First-principles data

At the HSE06@PBE level, Ba3Sr3P4O16 in C2/m shows a calculated maximum gap around the Fermi energy of 7.401 eV and a calculated energy gap between occupied and unoccupied states of 7.401 eV.
At the HSE level, Zn_Ga (site 2 of 2) in YScGa4N6 in Cm (25% Zn-doped) shows a calculated maximum gap around the Fermi energy of 2.773 eV, a calculated energy gap between occupied and unoccupied states of 0.367 eV, a net magnetic moment of the simulation cell (spin only) of 1 μ_B and a maximum spin magnetic moment on a single atom of 0.383 μ_B.
According to GGA-PBE, ZnSiN2 in P3m1 has a calculated maximum gap around the Fermi energy of 0.931 eV and a calculated energy gap between occupied and unoccupied states of 0.931 eV.
At the mBJ level, SnSi11 in P-4m2 shows a calculated maximum gap around the Fermi energy of 0.881 eV and a calculated energy gap between occupied and unoccupied states of 0.881 eV.
According to PBE+D3, v_In^0 (site 1 of 3) in In3AlPAs3 in P3m1 (32-atom supercell) has a calculated maximum gap around the Fermi energy of 0.327 eV and a calculated energy gap between occupied and unoccupied states of 0.000 eV.
According to GGA-PBEsol, B6P5N in Cm has a calculated maximum gap around the Fermi energy of 1.080 eV and a calculated energy gap between occupied and unoccupied states of 1.080 eV.
According to HSE06@PBE, In_Al (site 5 of 6) in Al6PAs5 in P3m1 (1 out of 18) has a calculated maximum gap around the Fermi energy of 1.974 eV and a calculated energy gap between occupied and unoccupied states of 1.974 eV.
Experimentally, undoped SnS2 (P-3m1) has an optical gap of 2.29 eV (300 K, piezoreflectance). According to AM05, H_i^0 in SnS2 in I-42d (30-atom supercell) has a calculated maximum gap around the Fermi energy of 1.387 eV and a calculated energy gap between occupied and unoccupied states of 0.000 eV.
At the DFT-LDA level, Ge_Sn in cubic K2Sn2O3 (1 out of 8) (remark: doubtful) shows a calculated maximum gap around the Fermi energy of 1.084 eV.
At the HSE level, YSc3AlN5 in Imm2 shows a calculated maximum gap around the Fermi energy of 1.266 eV and a calculated energy gap between occupied and unoccupied states of 1.266 eV.
According to r²SCAN, Sb substituting for Te (site 4 of 5) in Cd5ZnSeTe5 in P3m1 (1 in 15) (remark: doubtful: the moment doesn't fit the electron count, so bands are partly filled on this k-mesh) has a calculated maximum gap around the Fermi energy of 0.638 eV and a calculated energy gap between occupied and unoccupied states of 0.000 eV.
In the lab, BaZr0.5Sn0.5O3 (alloy, Pm-3m) shows a band gap of 4.2 eV (UV-vis diffuse reflectance at room temperature). At the r²SCAN level, Ba2ZrSnO6 in Fm-3m shows a calculated maximum gap around the Fermi energy of 4.789 eV and a calculated energy gap between occupied and unoccupied states of 4.789 eV.
At the GGA-PBEsol level, v_O^0 in Sc4O3S3 in R32 (30-atom supercell) shows a calculated maximum gap around the Fermi energy of 0.777 eV and a calculated energy gap between occupied and unoccupied states of 0.190 eV.
According to PBEsol+U, Sn_Sb in a sheet of MnSb2F12 (16.7% Sn-doped) has a calculated maximum gap around the Fermi energy of 3.005 eV and a calculated energy gap between occupied and unoccupied states of 0.069 eV.
At the GGA-PBEsol level, v_Ga^0 (site 3 of 3) in ScGa3Al2N6 in Cm (36-atom supercell) (remark: doubtful: the moment doesn't fit the electron count, so bands are partly filled on this k-mesh) shows a calculated maximum gap around the Fermi energy of 2.014 eV and a calculated energy gap between occupied and unoccupied states of 0.000 eV.
According to HSEsol, BaHfO2S in P4mm has a calculated maximum gap around the Fermi energy of 3.999 eV and a calculated energy gap between occupied and unoccupied states of 3.999 eV.